Computed values

| formula | symmetry | case | method | remark | mean atomic volume [A^3/atom] | experiment |
|---|---|---|---|---|---|---|
| tetragonal diplatinum silicide | - | - | GGA-PBE | - | 15.7 | volume 15.49 Å³/atom (diffraction) |
| SnPb2SeTe2 | P-3m1 | +2.4% uniaxial strain along [11-20] | r²SCAN | - | 32.5 | - |
| CsNbWO6 | Imma, No. 74 | - | GGA-PBEsol | - | 15.6 | - |
| gadolinium aluminate | R-3c, No. 167 | uniaxial [1-100] strain of +1% | GGA-PBE | doubtful: the cells may differ in a second way, such as a distortion that only some of them made, so their differences needn't come from the stated change | 10.6 | unstrained GdAlO3 (Pnma): volume 10.38 Å³/atom (295 K, diffraction) |
| copper aluminum telluride | P3m1, No. 156 | biaxially strained by -1% in the (0001) plane | PET-MAD-S 1.6+D3(BJ) (machine-learned potential) | - | 26.7 | - |
| tin carbide | P63mc, No. 186 | under 8 GPa | PET-OMat-S (machine-learned potential) | - | 15.5 | - |
| NbVP2 | Imm2, No. 44 | - | MACE-MPA-0 (machine-learned potential) | - | 14.5 | - |
| B1 sodium fluoride | - | - | GGA-PBE | - | 13.1 | volume 12.44 Å³/atom (303 K, diffraction) |
| BiSbSe3 | R3m | - | r²SCAN+D3(BJ) | - | 28.0 | - |
| stannite-type CuZn2GaS4 | - | uniaxial [001] strain of -1% | r²SCAN | - | 19.0 | unstrained CuZn2GaS4 (I-42m): volume 19.03 Å³/atom (299 K, diffraction) |
| TlSbO2 | P4mm | -0.75% biaxial strain in the (001) plane | PBEsol+D3(BJ) | - | 17.0 | - |
| delafossite CuInO2 | R-3m | - | MACE-MPA-0+D3(BJ) (machine-learned potential) | - | 14.0 | volume 13.60 Å³/atom (diffraction) |